Task: estimate the optB88-vdW result for a neutral native Te interstitial in arsenic telluride in C2/m (30-atom host supercell, Te-rich regime) (remark: doubtful: it includes the strain energy of another functional's geometry).
Answer: ΔEf 3.53 eV

Q: What does PBE give for the (100) surface of LuCoMnSi2 in I-4m2 (5.8 Å film)?
A: The density of states N(E) averaged over approximately EF ± 0.2 eV is 0.832 states/eV per atom, the spin polarisation of the electronic states near the Fermi level is -6.75 % and the largest local magnetic moment (spin contribution) is 2.875 μB.

Q: What does LDA give for the (110) face of CoOsSb4 in P2/m (thickness t = 11.3 Å)?
A: The density of states N(E) averaged over approximately EF ± 0.2 eV is 0.553 states/eV per atom.

Task: estimate the PET-MAD-S 1.6 (machine-learned potential) result for ordered ZnS0.2Se0.8 in I-4m2.
Answer: incompressibility 63 GPa

Task: estimate the HSE06@PBE result for the (11-20) face of ordered Cd0.25Zn0.75O in P3m1 (thickness t = 8.2 Å).
Answer: computed energy gap 2.49 eV
In experiments on Cd0.25Zn0.75O (alloy, P63mc), the band gap is 2.46 eV (film, near-band-edge luminescence).

Q: What does PBEsol give for a slab model of the (001) surface of lead selenide (t ≈ 9 Å, outermost Pb atoms replaced with Ge)?
A: The computed energy gap is 0.60 eV.

Q: What does PBE give for the (001) face of tetragonal tungsten disilicide (thickness t = 11.8 Å)?
A: The density of states N(E) averaged over approximately EF ± 0.2 eV is 0.534 states/eV per atom.

Q: What does PBE give for ilmenite lithium niobate?
A: The mean atomic volume is 11.5 Å³/atom.
Experiment gives it a volume of 11.26 Å³/atom (diffraction).